First-principles data

Task: estimate the DFT-r2SCAN result for Sr3Al3Si2SbO14 (space group P321).
Answer: elastic constant C33 218.0 GPa, elastic constant C44 65.50 GPa, Poisson's ratio (Hill average) 0.288, longitudinal speed of sound in a polycrystal 6.728 km/s, transverse speed of sound in a polycrystal 3.673 km/s and elastic Debye temperature 521.9 K

Q: What does DFT-r2SCAN give for orthorhombic indium suboxide (In2O) (space group Imma, orthorhombic)?
A: The reflectance at 589 nm is 60.06 %, the refractive index at 589 nm is 2.143, the extinction coefficient at 589 nm is 3.404, the refractive index at 193 nm is 0.945 and the extinction coefficient at 193 nm is 1.752.

Task: estimate the DD-r2SCANH result for triclinic C10H6Cl2N2S2 (space group P-1, triclinic) (under 3 GPa pressure).
Answer: calculated smallest direct gap 3.999 eV

Task: estimate the TM result for monoclinic Cs2HfF4Cl2 (space group C2/m, monoclinic) (remark: doubtful: it relaxed to a cell whose proportions differ from the given one's by over 8%).
Answer: calculated smallest direct gap 5.808 eV

Q: What does DFT (LDA) give for tetragonal Sc3Ni2Ag (space group P4/mmm, tetragonal)?
A: The calculated band gap is 0.00 eV.

Q: What does DFT-PBEsol give for hexagonal zinc polonide (ZnPo) (space group P6_3mc, hexagonal) (under biaxial strain of +3% in the (0001) plane)?
A: The volume is 32.3 Å³ per atom.
Experimentally, unstrained ZnPo (F-43m) has a volume of 31.39 Å³/atom (diffraction).

Q: What does rVV10 give for tetragonal RhNi3Al4 (space group P4/mmm, tetragonal)?
A: The volume is 12.7 Å³ per atom.

Task: estimate the optB88-vdW result for cubic RuCu (space group Pm-3m, cubic).
Answer: density of states within about 0.2 eV of the Fermi level 1.458 states/eV per atom and mean Fermi velocity 3.398 10⁵ m/s

Task: estimate the SCAN+rVV10 result for BaSrFe2O6 (space group P4/mmm) (spins up-up-down).
Answer: largest spin moment on one atom 3.379 μB

Task: estimate the PET-OMat-S (machine-learned potential) result for BaSn2 (space group P6/mmm).
Answer: volume 37.0 Å³ per atom
As measured, BaSn2 (P-3m1) has a volume of 34.65 Å³/atom (293 K, diffraction).

Task: estimate the DFT-r2SCAN result for monoclinic Rb2H4AsPO8 (space group C2, monoclinic).
Answer: mean distance from the Rb site to its 8 nearest neighbours 3.004 Å

Q: What does DFT (LDA) give for trigonal TaNbSSe3 (space group P-3m1, trigonal) (under 8 GPa pressure)?
A: The volume is 18.1 Å³ per atom.

Q: What does mBEEF give for Fe3Ni (space group Immm)?
A: The magnetic moment is 2.26 μB per atom.

Task: estimate the rev-vdW-DF2 result for orthorhombic chlorine (Cl) (space group Cmce, orthorhombic) (uniaxial strain ∥ [100]: +2.25%, transverse dimensions constant).
Answer: hole mass (harmonic mean over directions) 3.533 m_e, energy relative to the unstrained cell 0.343 meV/atom and uniaxial stress, positive in tension 0.351 GPa

Task: estimate the DFT-HSE06 result for tetragonal GaAl4N5 (space group I4/m, tetragonal).
Answer: formation energy -1.13 eV per atom

Task: estimate the HSE12s result for orthorhombic Fe2Co3PtNi2 (space group Pmm2, orthorhombic) (remark: doubtful: the cell isn't fully relaxed).
Answer: volume 13.4 Å³ per atom

Task: estimate the DFT-HSE06 result for SrGaTaO5 (space group C2/c).
Answer: calculated band gap 5.22 eV

Q: What does SevenNet-0 (machine-learned potential) give for tetragonal Al2SSe2 (space group I4_1md, tetragonal)?
A: The elastic constant C44 is 13.44 GPa, the Poisson's ratio (Hill average) is 0.298, the longitudinal speed of sound in a polycrystal is 3.742 km/s, the transverse speed of sound in a polycrystal is 2.006 km/s and the elastic Debye temperature is 219.9 K.

Task: estimate the DFT-r2SCAN result for rhombohedral ZrMnZn3Hg (space group R3m, rhombohedral) (under uniaxial strain of +1.6% in the [0001] direction) (remark: doubtful).
Answer: energy relative to the unstrained cell 1.261 meV/atom and uniaxial stress, positive in tension 1.259 GPa

Task: estimate the TASK result for rhombohedral Cd2InSbO6 (space group R3, rhombohedral) (under uniaxial strain of +0.75% in the [0001] direction).
Answer: calculated band gap 2.20 eV

Task: estimate the DFT (LDA) result for tetragonal magnesium hexafluorostannate (MgSnF6) (space group P4/mmm, tetragonal) (ordered, space group P4/mmm, 33% unlike pairs) (remark: doubtful: it includes the strain energy of another functional's geometry).
Answer: energy relative to the Fm-3m order 279.1 meV/atom

Q: What does PBEsol+SOC give for tetragonal Sc2ZrCo3 (space group P4/mmm, tetragonal) (remark: doubtful)?
A: The magnetic moment is 0.11 μB per atom.

Q: What does DFT-HSE06 give for rhombohedral W4C3 (space group R-3m, rhombohedral)?
A: The density of states within about 0.2 eV of the Fermi level is 0.373 states/eV per atom, the shear modulus (Hill average) is 146.8 GPa, the Young's modulus (Hill average) is 384.4 GPa, the elastic constant C11 is 517.6 GPa, the elastic constant C12 is 139.8 GPa and the elastic constant C13 is 305.8 GPa.

Q: What does DFT-PBEsol give for tetragonal Cu5Hg2Al (space group I4/mmm, tetragonal)?
A: The density of states within about 0.2 eV of the Fermi level is 0.252 states/eV per atom.

Task: estimate the B1WC result for chalcopyrite copper indium telluride.
Answer: calculated smallest direct gap 0.894 eV
When it is measured, the band gap is 0.95 eV (chalcopyrite, 298 K).

Task: estimate the MS-PBEl result for orthorhombic VWB4 (space group Pmmm, orthorhombic).
Answer: density of states within about 0.2 eV of the Fermi level 0.409 states/eV per atom

Task: estimate the DFT-r2SCAN result for In3Al4AsP6 (space group R3m).
Answer: calculated smallest direct gap 1.335 eV

Q: What does PET-OMAD-S (machine-learned potential) give for Sc4Sb2PS (space group P4/mmm)?
A: The bulk modulus is 84 GPa.

Task: estimate the PET-OMat-S (machine-learned potential) result for rhombohedral Co3Cu3C2 (space group R32, rhombohedral).
Answer: formation energy 0.28 eV per atom

Task: estimate the DFT-PBEsol result for Ti4CdC3 (space group P63/mmc).
Answer: volume 12.3 Å³ per atom

Q: What does SevenNet-0 (machine-learned potential) give for tetragonal MnFe2Pt2Pd5 (space group P4mm, tetragonal)?
A: The volume is 14.1 Å³ per atom.

Q: What does DFT-PBEsol give for cubic calcium hydride (CaH2) (space group Fm-3m, cubic) (under biaxial strain of +1% in the (001) plane)?
A: The energy relative to the unstrained cell is 0.685 meV/atom and the mean in-plane stress, positive in tension is 1.040 GPa.